1. rhombohedral potassium niobium oxide, under uniaxial strain of +4.5% in the [11-20] direction: r2SCAN (remark: without LO-TO splitting) highest phonon wavenumber at q = 0 (without LO–TO splitting) 626 cm^-1; vs measured: unstrained KNbO3 (R3m): highest zone-centre phonon = 600 cm⁻¹ (A1(TO) frequency)